Computed values

InGaN$_2$ (space group Cm) / DFT (PBE) / calculated VBM–CBM gap: 0.34 eV; vs lab value: In0.5Ga0.5N (alloy, wurtzite, P63mc): band gap 1.75 eV (film, 295 K, optical absorption)
HgZnS$_2$ (space group P3m1) / PET-OMat-S (machine-learned potential) / cell volume per atom: 23.4 Å3/atom
PdSe$_2$ (palladium diselenide) (space group Pa$\bar{3}$), (001) slab, 9.4 Å film / PET-OMat-S (machine-learned potential) / E$_{surf}$: 0.21 J/m2
ZrSc$_3$B$_2$C$_4$ (space group Amm2) / DFT (r2SCAN) / formation enthalpy: -0.77 eV per atom
Al$_2$O$_3$ (alumina) (space group R$\bar{3}$), neutral Al vacancy (V$_{Al}$) (site 2 of 3), 40-atom cell / DFT (PBE) / calculated width of the largest electronic gap close to E$_F$: 5.426 eV / calculated ε(lowest unoccupied) − ε(highest occupied): 0.000 eV; vs lab value: undoped Al2O3 (sapphire, R-3c): band gap 9.25 eV
NiCu$_2$Al$_3$ (space group P2/m), substitutional Li impurity at the Ni site (Li$_{Ni}$), 1 in 4 / DFT (r2SCAN) (remark: doubtful: it includes the strain energy of another functional's geometry) / substitution energy: 1.28 eV
BaSrHf2O6 (space group Fm-3m) / DFT (PBE) / cell volume per atom: 14.5 Å3/atom
Al$_6$As$_4$SbP (space group C222) / DFT (r2SCAN) / a-axis length: 5.729 Å / length of lattice vector b: 17.15 Å / length of lattice vector c: 5.728 Å
CaAg(100) (space group Cmcm), 8.2 Å film / PBE+D3(BJ) / work function Φ: 2.85 eV
In2PAs (space group I-42d), (110) surface, 6.3 Å film / DFT-LDA / ionization potential: 5.14 eV
ZrTiO$_4$ (zirconium titanate) (space group I$\bar{4}$m2), (100) slab, 5.8 Å film / DFT-LDA / E$_{surf}$: 0.98 J/m2
TiVO$_4$ (space group Pc) / DFT (r2SCAN) (remark: doubtful: it includes the strain energy of another functional's geometry) / formation enthalpy: -2.95 eV per atom